With DFT (PBE), we obtain for elemental silicon [I-43m] (+3.6% uniaxial deformation along [001], cell otherwise fixed) (remark: without LO-TO splitting) a highest-frequency Γ mode without LO–TO splitting of 486 cm^-1. Measurements on unstrained Si (Fd-3m) find a highest zone-centre phonon of 520 cm⁻¹ (Raman scattering).
With PET-OMat-S (machine-learned potential), we obtain for Pd3Zn3Al2 [Pmm2] (at 6 GPa) an average volume per atom of 14.1 Å³ per atom.
With PBE+U, we obtain for K3CuCr2O8 [P-3m1] (on the lattice of K3NaCr2O8) (remark: doubtful) a CBM effective mass of 3.87 m0.
With DFT (PBEsol), we obtain for Nb1 O8 Zr3 [R-3m] (P = 5 GPa) (remark: doubtful) an average DOS within approximately ±0.4 eV of the Fermi level of 0.316 states/eV per atom.
With DFT (PBE), we obtain for Ru2 Ti1 W1 [P4/mmm] an E_form of -0.27 eV per atom.
Calculations on Al1 Ga2 In3 N6 [Pmm2] (P = 4 GPa) with AM05 yield a theoretical VBM–CBM gap of 0.23 eV.
With optB88-vdW, we obtain for Mo3ReS8 [P-6m2] (at 1.5 GPa) an average DOS within approximately ±0.4 eV of the Fermi level of 0.252 states/eV per atom.
With MACE-MPA-0 (machine-learned potential), we obtain for Hg1 S1 Te1 Zn1 [P3m1] an elastic stiffness constant C44 of 13.82 GPa, a Poisson's ratio (Voigt–Reuss–Hill average) of 0.332, a longitudinal sound speed in the polycrystalline material of 3.298 km/s, a transverse wave speed cT in a polycrystalline solid of 1.652 km/s and a θD from the mean sound velocity of 180.9 K.
Calculations on LiSr4Mg [I422] with MACE-MPA-0 (machine-learned potential) (remark: without LO-TO splitting) yield a highest-frequency Γ mode without LO–TO splitting of 221 cm^-1.
With DFT-LDA, we obtain for A15 Ta3Sn ((001) biaxial strain, ε = +1.2%) a theoretical VBM–CBM gap of 0.00 eV. In experiments on unstrained Ta3Sn (A15, Pm-3n), the band gap is 0 eV (a metal, no gap).
Calculations on HgS [P63mc] (started as P63mc (form 2)) with DFT (PBEsol) yield an E_form of -0.17 eV per atom. Measurements on HgS (phase not stated) find a formation enthalpy of -57.7 kJ/mol, or -0.299 eV/atom.
With DFT (PBE), we obtain for zinc-blende aluminium nitride (ε_[111] = +1.5%, uniaxial) an E_strained − E_unstrained of 3.015 meV/atom and a σ_uniaxial (tensile > 0) of 6.105 GPa.
Calculations on Ge4 Si3 [R3m] ((0001) biaxial strain, ε = -2.4%) with GFN1-xTB (tight binding) yield an average volume per atom of 22.5 Å³ per atom.
Calculations on Al1 Ga1 La2 O6 [R-3] (P = 5 GPa) with MACE-MPA-0 (machine-learned potential) yield an average volume per atom of 11.3 Å³ per atom.
Calculations on F4 K1 Mn1 Rb1 [I4mm] with DFT (PBEsol) yield a CBM effective mass of 0.50 m0.
Calculations on InScO3 [R3c] with MACE-MPA-0 (machine-learned potential) (remark: without LO-TO splitting) yield a highest-frequency Γ mode without LO–TO splitting of 606 cm^-1.
Calculations on spinel CdGa2O4 [Fd-3m] (-1% biaxial strain in the (001) plane) with DFT (PBEsol) yield a static εr of 11.5.
With vdW-DF-C09, we obtain for titania [P3_121] ((0001) biaxial strain, ε = +2%) a theoretical direct band gap of 3.451 eV. Measurements on unstrained TiO2 (anatase, I41/amd) find a smallest direct gap of 3.5 eV.
Calculations on Cd3 Ta1 [Pm-3m] ((001) biaxial strain, ε = -1%) with DFT (PBE) yield an average DOS within approximately ±0.2 eV of the Fermi level of 0.386 states/eV per atom, a ⟨vF⟩ of 5.134 10⁵ m/s, an E_strained − E_unstrained of 2.108 meV/atom and a half-trace of the in-plane stress tensor (compression negative) of -1.520 GPa.
With SevenNet-0 (machine-learned potential), we obtain for Al1 La1 O6 Sc2 [R3] a frequency of the lowest Γ-point optical mode (negative values denote imaginary frequencies) of 107.3 cm^-1.
Calculations on WReS2Te2 [P-6m2] with DFT-LDA yield an average DOS within approximately ±0.2 eV of the Fermi level of 0.330 states/eV per atom.
Calculations on lithium ferrophosphate [Fdd2] (AFM, alternating (001) planes) with DFT (PBE) yield a highest spin magnetic moment among all atomic sites of 3.302 Bohr magnetons and an energy difference E − E(FM start) of 6.50 meV per Fe atom. When LiFePO4 (olivine, Pnma) is measured, the ordered moment is 3.93 μB (single crystal, for Fe, 10 K, single-crystal neutron diffraction).
Calculations on Al1 As1 In3 Sb3 [R3m] with r2SCAN meta-GGA yield a bulk modulus K of 50 GPa.
Calculations on zirconium titanate [Cmmm] ([100], [010] shear strain component = +3%) with rigid-ion Morse (force field) yield an E_strained − E_unstrained of 2.154 meV/atom and a τ of 1.982 GPa.
Calculations on defect chalcopyrite CdGa2S4 [I-4] with DFT (PBEsol) yield an average volume per atom of 22.4 Å³ per atom. Measurements on it find a volume of 22.37 Å³/atom (diffraction).
Calculations on Fe1 Mn1 Ti2 [P4/mmm] ((001) biaxial strain, ε = +1.5%) with DFT-LDA yield a magnetic moment of 0.14 μB/atom.
Calculations on monoclinic dirubidium molybdate (ε_[100] = +1.5%, uniaxial) with PBEsol0 yield a theoretical direct band gap of 6.781 eV.
Calculations on Al1 As2 B1 [P-6m2] with rev-vdW-DF2 yield a theoretical VBM–CBM gap of 0.00 eV.
With revPBE, we obtain for GaTaC2 [P63mc] a CBM effective mass of 0.60 m0.
Calculations on rhombohedral barium titanium oxide (ε_[0001] = -0.8%, uniaxial) with DFT (PBE) yield an average volume per atom of 13.4 Å³ per atom. In the lab, unstrained BaTiO3 (R3m) shows a volume of 12.84 Å³/atom (diffraction).
Calculations on Ge1 Mo1 Si3 Ti3 [Pmm2] ((100) plane strained biaxially by +2.4%, remaining dimensions unchanged) with DFT (PBEsol) yield an average DOS within approximately ±0.2 eV of the Fermi level of 0.630 states/eV per atom, an E_strained − E_unstrained of 14.96 meV/atom and a half-trace of the in-plane stress tensor (compression negative) of 7.079 GPa.
Calculations on S1 Se1 Zr1 [P3m1] with PBE+D3(BJ) yield an average volume per atom of 23.1 Å³ per atom.